{"formula": "ZrTi3MoC4", "sg": "Cm", "xc": "MACE-MPA-0 (machine-learned potential)", "transverse acoustic velocity vT in polycrystalline form [km s⁻¹]": 4.898, "elastic Debye temperature θD [K]": 708.5}
{"formula": "Co3GeTi2", "sg": "P63/mmc", "case": "Al replacing Ge, site fraction 1/6", "xc": "r2SCAN+SOC", "remark": "doubtful: it includes the strain energy of another functional's geometry", "ΔE_sub [eV]": 0.3}
{"formula": "GeSn", "sg": "Pmma", "xc": "HSE06", "calculated Eg [eV]": 0.0}
{"formula": "tetragonal BiOBr", "sg": "P4/nmm", "case": "sheet, 2 layers", "xc": "mTASK", "CBM depth below vacuum [eV]": 3.9}
{"formula": "Ga2PdPt3Y2", "sg": "P3m1", "case": "neutral Pt vacancy (next to 3 Ga, 4 Pt and 4 Y), 32-atom supercell, referenced to the pure elements", "xc": "LDA", "remark": "doubtful: it includes the strain energy of another functional's geometry", "E_form [eV]": 2.0}
{"formula": "silicon phosphide", "sg": "Pnnm", "xc": "HSE06", "cell volume per atom [A^3/atom]": 20, "observed": "SiP (Cmc21): volume 20.64 Å³/atom (293 K, diffraction)"}
{"formula": "ZrMo3S5Te3", "sg": "P3m1", "case": "neutral S interstitial, 36-atom cell, from the pure elements", "xc": "LDA", "remark": "doubtful: it includes the strain energy of another functional's geometry", "E_form [eV]": -0.8}
{"formula": "Al2In2PSb3", "sg": "P-4m2", "xc": "MGGAC", "calculated widest band gap in the vicinity of the Fermi level [eV]": 1.408, "calculated HOMO-LUMO energy gap ΔEHL [eV]": 1.408}
{"formula": "Mo3S3Se2Te", "sg": "P1", "case": "neutral S vacancy (site 2 of 3), 36-atom simulation cell", "xc": "r2SCAN+D3(BJ)", "average outward movement of the atoms coordinating the defect site [Å]": -0.011, "maximum host-atom displacement [Å]": 0.088}
{"formula": "Au4CsP2Rb", "sg": "F222", "xc": "rMGGAC", "median energy of optical excitations [eV]": 3.478}
{"formula": "Al4CoCu3", "sg": "P4/mmm", "case": "(110) face, film 6.2 angstroms in thickness", "xc": "PBEsol", "E_vac − EF [eV]": 4.7}
{"formula": "Au3CuNi2Sn6", "sg": "P-3m1", "case": "neutral antisite Cu on the Au sublattice (next to 1 Cu, 1 Ni and 6 Sn), 36-atom supercell, referenced to the pure elements", "xc": "r2SCAN+SOC", "E_form [eV]": 0.5}